- Mg(NH<sub>2</sub>)F (Pmm2): r2SCAN E<sub>f</sub> -1.5 eV atom⁻¹
- CoAl<sub>2</sub>O<sub>4</sub> (Fd-3m), (100) surface: r2SCAN VBM depth below vacuum 4.6 eV
- Y<sub>2</sub>HfN<sub>3</sub> (R-3m), dilute O impurity: r2SCAN solution energy of O on the N site -7.24 eV, solution energy of O on the N site at saturation -0.65 eV, change in supercell volume on replacing one nitrogen atom with oxygen -2.2 Å³
- LiGa<sub>4</sub>Al<sub>12</sub>As<sub>16</sub> (I-43m), (110) surface: r2SCAN (remark: on the AlAs side of (110), N next to Al, H to As) r2SCAN activation energy for dissociation of adsorbed NH<sub>3</sub> 1.27 eV, r2SCAN transition-state energy for NH<sub>3</sub> dissociation -0.36 eV, r2SCAN final-state (FS) energy of NH<sub>3</sub> split into neighbouring adsorbates -0.51 eV
- BiGa<sub>2</sub>AsO<sub>6</sub> (R3): r2SCAN shear elastic modulus 25 GPa, Young's modulus 62 GPa
- Hf2N2IBr (P21/m): HSE06 theoretical E<sub>g</sub>^dir 3.07 eV
- NaPrBiScO<sub>6</sub> (Pc): r2SCAN shear elastic modulus 71 GPa, Young's modulus 183 GPa
- Os<sub>2</sub>WAl (Fm-3m), (111) surface: r2SCAN+rVV10 work function 5.0 eV
- SrCaB10C4N4H6 (Cm): r2SCAN density ρ 2.40 g cm⁻³, signed distance to the hull of all other phases (positive above) 75 meV/atom, E<sub>coh</sub> 5.60 eV atom⁻¹
- BiO(NO<sub>3</sub>) (Pcca), (010) surface: band alignment in G0W0 (on r2SCAN's bands) E<sub>vac</sub> − E<sub>VBM</sub> at the G0W0 level 10.05 eV, electron affinity from one-shot GW 5.17 eV
- Sc<sub>2</sub>TaC<sub>2</sub> (P-3m1), (01-13) surface: r2SCAN work function 3.2 eV
- KNa<sub>2</sub>BiO<sub>4</sub> (P2/c): HSE06 theoretical E<sub>g</sub>^dir 2.90 eV, bandgap calculated with spin–orbit coupling (SOC) 2.85 eV
- Ni(IO<sub>3</sub>)<sub>2</sub> (P3): r2SCAN+U density ρ 5.29 g cm⁻³, signed distance to the hull of all other phases (positive above) 21 meV/atom; vs experimental value: Ni(IO3)2 (phase not stated): density = 5.07 g/cm³ (298 K)
- Mo<sub>20</sub>FeSi<sub>42</sub> (Immm): r2SCAN (remark: the magnetic order is undecided) magnetic moment 0.0 μ_B/atom
- AgHg<sub>2</sub>AlO<sub>4</sub> (P-42<sub>1</sub>c): HSE06 theoretical E<sub>g</sub>^dir 2.95 eV, bandgap calculated with spin–orbit coupling (SOC) 2.94 eV
- NiCoTe<sub>4</sub> (P2/m), (110) surface, slab: large: r2SCAN meta-GGA (r2SCAN) adsorption energy for *F 0.16 eV
- Li11Hg4Sn4SbTe20 (I-4): r2SCAN+rVV10 bulk modulus 27 GPa
- Mg<sub>4</sub>Zn<sub>3</sub>O<sub>7</sub> (Cmmm): r2SCAN E<sub>f</sub> -2.4 eV atom⁻¹
- Cu2CdSiS4 (I-42m): HSE06 theoretical E<sub>g</sub>^dir 2.35 eV; vs experimental value: Cu2CdSiS4 (Pmn21): optical gap = 2.52 eV (at an unstated temperature, by diffuse reflectance spectroscopy)
- CsHf<sub>8</sub>Nb<sub>8</sub>Si<sub>16</sub>Sb<sub>9</sub>Te<sub>7</sub> (P4mm): r2SCAN+rVV10 elongation of the crystal's equilibrium form 1, flatness of the minimum-surface-energy crystal shape 6.93, surface area fraction of the dominant form on the equilibrium crystal shape 76 %, average surface energy of the equilibrium crystal shape 0.42 J/m2, nanoparticle formation energy (size 5 nm) -0.486 eV atom⁻¹, sphericity Ψ of the equilibrium particle shape 0.54
- Pt4Ge2SiB (P21): PBEsol E<sub>f</sub> -0.4 eV atom⁻¹
- Y<sub>6</sub>Ni<sub>23</sub> (Fm-3m), compare: mixture: PBEsol V<sub>0</sub> (PBEsol) 13.49 A^3/atom, PBEsol formation energy -0.321 eV atom⁻¹, PBEsol max. site moment 0.26 Bohr magnetons
- cubic TiC, (100) surface, sites: 1: RPA, on RPBE's structures RPA adsorption energy of H -0.36 eV
- HgCd<sub>4</sub>ZnTe<sub>2</sub>Se<sub>4</sub> (C2): r2SCAN+rVV10 shear elastic modulus 16 GPa, Young's modulus 43 GPa